Calculated properties

Within r2SCAN, tetragonal In8AgLa2 (space group P4/mmm) is found to have a volume of 26.3 Å³/atom. As measured, In2ZnS4 (R3m) has a volume of 22.65 Å³/atom (diffraction). 3R-In2ZnS4 was studied in r2SCAN+rVV10, where its volume equals 22.7 Å³/atom. Na2ZnF4 (space group Pbam) was studied in HSE06, where its volume equals 12.3 Å³/atom. orthorhombic RhLa5Sb2 (space group Pnma) was studied in r2SCAN+rVV10, where its volume equals 30.9 Å³/atom.